DFT results

[r2SCAN+SOC] La4Ge2SSe (Cmmm) (remark: doubtful: it includes the strain energy of another functional's geometry): ΔE relative to the P2/m configuration = -25.81 meV per atom
[r²SCAN] low-temperature orthorhombic La2CuO4, under biaxial strain of +3% in the (001) plane: a-axis length = 5.471 Å, b = 13.52 Å, unit-cell edge length c = 5.282 Å, mass per unit volume = 6.894 g/cm³, mean nearest-neighbour distance = 2.170 Å, shortest La–X distance (X in the first shell) = 2.369 Å [measured: La2CuO4 (Cmce): a = 5.351 Å (295 K, powder XRD, on the paper's own axes); unstrained La2CuO4 (Cmce): density = 7.03 g/cm³ (single crystal, annealed in N2)]
[PET-OMAD-S (machine-learned potential)] Ag2CaSiS4 (Pmn2_1): softest optical mode frequency at q = 0 (negative if unstable) = 30.88 cm⁻¹
[HSE] La4O3 (I4/mmm), +0.5% biaxial strain in the (001) plane: density of electronic states g(E) within roughly 0.2 eV on either side of the Fermi level = 0.486 states/eV per atom
[r2SCAN+D3(BJ)] CuSnO2 (Imma) (remark: not the ground state): maximum atom-resolved spin moment = 0.645 μB
[optPBE-vdW] Sr2HfBiO6 (P-1) (remark: doubtful: it includes the strain energy of another functional's geometry): heat of formation = -2.80 eV atom⁻¹
[WC] Au7Pb (Fm-3m): volume = 18.2 Å³/atom
[r²SCAN] Sr3SiN3 (R-3): theoretical smallest direct gap = 0.371 eV
[RPA@r2SCAN] TaCu5 (P-62m): heat of formation = 0.11 eV atom⁻¹
[GGA-PBEsol] Mo2B (P-31m), with the lattice vectors of Mo2C: density of electronic states g(E) within roughly 0.2 eV on either side of the Fermi level = 0.487 states/eV per atom
[HSE] NbPtAg3Pd (Pm), Amm2-ordered (remark: doubtful: it includes the strain energy of another functional's geometry): ΔE relative to the Pm configuration = -6.790 meV per atom
[GGA-PBEsol] CaWAs3 (C2/m), on the lattice of BaWAs3: theoretical bandgap = 0.00 eV
[GW (G0W0@HSE06)] COSe (R3m): theoretical bandgap = 7.91 eV
[GGA-PBEsol] BaNi3 (R-3m) (remark: without LO-TO splitting): highest-frequency Γ mode without LO–TO splitting = 272 cm⁻¹
[HSEsol] ordered Hf1.5Ti0.5N (Amm2), under biaxial strain of +1% in the (001) plane: density of electronic states g(E) within roughly 0.2 eV on either side of the Fermi level = 0.319 states/eV per atom
[mBJ] C3H3N3S3 (P-1), at a pressure of 2 GPa: theoretical smallest direct gap = 2.704 eV